First-principles data

Task: estimate the PBEsol ΔSCF, scaled to measurement result for elpasolite Rb2NaYF6.
Answer: first 4f-to-5d absorption energy E_abs of Ce(III) 4.06 eV and E_em(Ce³⁺, 5d → 4f) 3.22 eV